Simulation summary

Formula & Symmetry & Case & Theory & Cell volume per atom [Å³/atom] & lab value \\
\hline
L12 ZrIr3 & Pm-3m & +1.5% biaxial strain in the (001) plane & LDA & 15.3 & unstrained ZrIr3 (Pm-3m): volume 15.33 Å³/atom (diffraction) \\
Ni3CdN & Pm-3m & - & PBEsol & 11.0 & volume 11.40 Å³/atom (diffraction) \\
BaAg2S2 & P-3m1 & - & PBEsol & 23.0 & volume 23.97 Å³/atom (diffraction) \\
InB3N4 & P-43m & -0.75% biaxial strain in the (001) plane & GFN1-xTB (tight binding) & 8.1 & - \\
CuAgIn2Te4 & I-4 & - & LDA & 30.0 & - \\
RhPtRuAl3 & P4mm & - & r2SCAN & 13.5 & - \\
In2AlP3 & I-4m2 & - & PBE & 24.4 & - \\
AgAl3 & I4/mmm & - & PBEsol & 16.4 & - \\
ordered In0.5Ga0.5O & R-3m & - & PBEsol & 12.7 & - \\
B2 RhY & Pm-3m & - & LDA & 18.9 & volume 19.77 Å³/atom (diffraction) \\
C54 TiSi2 & Fddd & +1.5% uniaxial strain along [010] & PBE & 14.3 & unstrained TiSi2 (Fddd): volume 14.14 Å³/atom (diffraction) \\
rock-salt indium mononitride & - & - & PBEsol+D3 & 12.3 & InN (P63mc): volume 15.39 Å³/atom (diffraction) \\